First-principles data

Task: estimate the DFT (r2SCAN) result for Pr2Fe2O3Se2 (space group I4/mmm, tetragonal) (-1.5% biaxial strain in the (001) plane).
Answer: density of states N(E) averaged over approximately E_F ± 0.2 eV 0.405 states/eV per atom, degree of spin polarisation around E_F -15.89 %, largest local spin magnetic moment μ_spin 3.515 Bohr magnetons, E_strain 5.004 meV per atom and average in-plane stress (tensile positive) -3.143 GPa

Task: estimate the OFR2 result for Ta3MoCo2Cu2 (space group P4mm).
Answer: density of states N(E) averaged over approximately E_F ± 0.2 eV 0.619 states/eV per atom, degree of spin polarisation around E_F 15.71 % and largest local spin magnetic moment μ_spin 0.955 Bohr magnetons

Task: estimate the DFT (PBEsol) result for SbSeO (space group I4/mmm) (on the lattice of SbSO).
Answer: density of states N(E) averaged over approximately E_F ± 0.2 eV 0.134 states/eV per atom

Q: What does MS0 give for Sc5RuPd4 (space group P4/mmm)?
A: The density of states N(E) averaged over approximately E_F ± 0.2 eV is 0.480 states/eV per atom.

Q: What does DFT (LDA) give for SrAuAs (strontium gold arsenide) (space group P-6m2, hexagonal)?
A: The density of states N(E) averaged over approximately E_F ± 0.2 eV is 0.253 states/eV per atom and the average band velocity magnitude at E_F is 3.933 10⁵ m/s.

Q: What does HSE12s give for Sr3Tl (space group P4/mmm) (on the lattice of Sr3Al) (remark: doubtful)?
A: The density of states N(E) averaged over approximately E_F ± 0.2 eV is 0.646 states/eV per atom and the average band velocity magnitude at E_F is 4.151 10⁵ m/s.

Q: What does OFR2 give for the Au-Ga-Sn compound Au2GaSn2 (space group Cmc21, orthorhombic)?
A: The density of states N(E) averaged over approximately E_F ± 0.2 eV is 0.262 states/eV per atom.

Q: What does DFT (PBEsol) give for ZrCu3S4 (zirconium copper sulfide) (space group P-43m, cubic) (-0.5% biaxial strain in the (001) plane)?
A: The density of states N(E) averaged over approximately E_F ± 0.2 eV is 0.949 states/eV per atom, the E_strain is 0.514 meV per atom and the average in-plane stress (tensile positive) is -0.491 GPa.

Q: What does r²SCAN-L give for ordered In0.5Ga0.5As (space group R-3m, rhombohedral) (+0.75% biaxial strain in the (11-20) plane)?
A: The density of states N(E) averaged over approximately E_F ± 0.2 eV is 0.570 states/eV per atom and the average band velocity magnitude at E_F is 7.126 10⁵ m/s.

Q: What does r²SCAN+SOC give for MoNbV2C3 (space group R3m)?
A: The density of states N(E) averaged over approximately E_F ± 0.2 eV is 0.557 states/eV per atom.

Task: estimate the DFT (PBEsol) result for the V-Pd-Pt compound V3Pd2Pt (space group P4/mmm, tetragonal) (+2.4% uniaxial strain along [110]).
Answer: density of states N(E) averaged over approximately E_F ± 0.2 eV 0.877 states/eV per atom, E_strain 4.562 meV per atom and applied uniaxial stress (σ > 0 for tension) 4.403 GPa

Q: What does DFT (PBEsol) give for Nd2Rh2Al (space group Immm) (at 5 GPa)?
A: The density of states N(E) averaged over approximately E_F ± 0.2 eV is 2.723 states/eV per atom, the degree of spin polarisation around E_F is 76.12 % and the largest local spin magnetic moment μ_spin is 3.017 Bohr magnetons.

Q: What does WC give for the Mn-Ni-Ga compound MnNi6Ga (space group P4/mmm, tetragonal) (-0.8% uniaxial strain along [001])?
A: The density of states N(E) averaged over approximately E_F ± 0.2 eV is 0.906 states/eV per atom, the degree of spin polarisation around E_F is -19.48 % and the largest local spin magnetic moment μ_spin is 2.968 Bohr magnetons.

Task: estimate the DFT (PBEsol) result for LaPdSi2 (lanthanum palladium silicide) (space group Cmcm, orthorhombic).
Answer: density of states N(E) averaged over approximately E_F ± 0.2 eV 0.403 states/eV per atom

Q: What does LDA (VWN) give for the Ba-Au-Zn compound BaAu5Zn (space group I-4m2, tetragonal)?
A: The density of states N(E) averaged over approximately E_F ± 0.2 eV is 0.384 states/eV per atom.

Task: estimate the DFT (r2SCAN) result for Nb4CrMoB4 (niobium chromium molybdenum boride) (space group P4/m, tetragonal) (on the lattice of Nb4CrFeB4).
Answer: density of states N(E) averaged over approximately E_F ± 0.2 eV 0.308 states/eV per atom

Q: What does BEEF-vdW give for the Nb-Pt compound Nb2Pt3 (space group I4/mmm, tetragonal)?
A: The density of states N(E) averaged over approximately E_F ± 0.2 eV is 0.630 states/eV per atom.

Q: What does r²SCAN-L give for the Ag-Pd-Al compound Ag2PdAl3 (space group P3m1, trigonal) (remark: doubtful)?
A: The density of states N(E) averaged over approximately E_F ± 0.2 eV is 0.296 states/eV per atom.

Task: estimate the DFT (r2SCAN) result for the Pt-Ti-Al compound PtTi4Al5 (space group P4/m, tetragonal) (on the lattice of PtNi4Al5).
Answer: density of states N(E) averaged over approximately E_F ± 0.2 eV 0.465 states/eV per atom

Task: estimate the DFT (LDA) result for the Nb-Mo-Co compound Nb5MoCo4 (space group P4/mmm, tetragonal).
Answer: density of states N(E) averaged over approximately E_F ± 0.2 eV 1.126 states/eV per atom

Q: What does WC give for the Zn-Pd-In compound ZnPd2In (space group Fm-3m, cubic)?
A: The density of states N(E) averaged over approximately E_F ± 0.2 eV is 0.369 states/eV per atom, the average band velocity magnitude at E_F is 9.632 10⁵ m/s, the shear modulus (VRH average) is 27.07 GPa, the VRH Young's modulus is 76.71 GPa, the C11 is 161.0 GPa and the C12 is 150.6 GPa.

Task: estimate the DFT (PBEsol) result for MgHf2C (magnesium hafnium carbide) (space group R3m, rhombohedral).
Answer: density of states N(E) averaged over approximately E_F ± 0.2 eV 0.616 states/eV per atom, average band velocity magnitude at E_F 3.324 10⁵ m/s, shear modulus (VRH average) 33.42 GPa, VRH Young's modulus 90.39 GPa, C11 225.1 GPa and C12 81.92 GPa

Q: What does DFT (LDA) give for Cs2LiMnCl6 (cesium lithium manganese chloride) (space group Fm-3m, cubic)?
A: The density of states N(E) averaged over approximately E_F ± 0.2 eV is 0.336 states/eV per atom, the degree of spin polarisation around E_F is 100 % and the largest local spin magnetic moment μ_spin is 3.585 Bohr magnetons.

Task: estimate the hybrid DFT (HSE06) result for L10 CoPt (space group P4/mmm) (+1.12% shear strain between [100] and [001]) (remark: doubtful: it relaxed to a cell whose proportions differ from the given one's by over 8%).
Answer: density of states N(E) averaged over approximately E_F ± 0.2 eV 0.295 states/eV per atom, degree of spin polarisation around E_F -25.79 %, largest local spin magnetic moment μ_spin 2.494 Bohr magnetons, E_strain -3.867 meV per atom and τ_shear 0.495 GPa
In the lab, CoPt (P4/mmm) shows an ordered moment of 1.7 μB (for Co, on a powder).